Computed values

rutile GeO2 (P42/mnm), +1.6% uniaxial strain along [100] / DFT (PBEsol) / lattice parameter c 2.879 angstrom / D<sub>calc</sub> 6.111 g/cm^3 / mean nearest-neighbor separation 1.885 angstrom / minimum first-shell distance around Ge 1.885 angstrom / maximum distance from Ge to its first-shell neighbors 1.927 angstrom / ⟨ε<sub>⊥</sub>⟩ -0.519 %; vs experiment: unstrained GeO2 (P42/mnm): a = 4.395, c = 2.86 Å (X-ray diffraction); unstrained GeO2 (α, tetragonal, P42/mnm): density = 6.239 g/cm³ (293 K)
In4GaPAs4 (I4mm), -4.5% uniaxial strain along [100] / DFT (PBE) / lattice parameter c 28.32 angstrom / D<sub>calc</sub> 6.434 g/cm^3 / mean nearest-neighbor separation 2.735 angstrom / minimum first-shell distance around P 2.532 angstrom / maximum distance from P to its first-shell neighbors 2.858 angstrom / ⟨ε<sub>⊥</sub>⟩ 1.675 %
Nb2O5 (I4/mmm) / DFT (PBEsol) (remark: doubtful) / lattice parameter c 9.605 angstrom
tetragonal ZrSi<sub>5</sub>N<sub>8</sub> (#82), +1.6% [100] uniaxial strain / DFT (PBE) / lattice parameter c 6.634 angstrom / D<sub>calc</sub> 3.818 g/cm^3 / mean nearest-neighbor separation 1.766 angstrom / minimum first-shell distance around N 1.709 angstrom / maximum distance from N to its first-shell neighbors 1.830 angstrom / ⟨ε<sub>⊥</sub>⟩ -1.013 %
BaFe2S4 (P6322), +1% uniaxial strain along [11-20] / DFT (PBEsol) / lattice parameter c 10.96 angstrom / D<sub>calc</sub> 3.629 g/cm^3 / mean nearest-neighbor separation 2.323 angstrom / minimum first-shell distance around Ba 3.309 angstrom / maximum distance from Ba to its first-shell neighbors 3.492 angstrom / ⟨ε<sub>⊥</sub>⟩ -0.300 %
tetragonal Sr<sub>2</sub>CuO<sub>2</sub>Br<sub>2</sub> (#139), -1.2% isotropic strain within the (100) plane / PBE+D3(BJ) / lattice parameter c 16.83 angstrom / D<sub>calc</sub> 5.333 g/cm^3 / mean nearest-neighbor separation 2.465 angstrom / minimum first-shell distance around Sr 2.593 angstrom / maximum distance from Sr to its first-shell neighbors 2.623 angstrom / lattice strain Δd/d<sub>0</sub> of the (100) planes 0.815 %; vs experiment: unstrained Sr2CuO2Br2 (I4/mmm): a = 3.991, c = 17.136 Å (single crystal, single-crystal X-ray diffraction)
hexagonal BaPtBi (#187), 2 GPa / DFT (PBEsol) (remark: doubtful) / lattice parameter c 4.579 angstrom
rhombohedral barium zinc fluoride (BaZnF<sub>4</sub>) (#166), 5 GPa / DFT (PBEsol) (remark: doubtful) / lattice parameter c 17.85 angstrom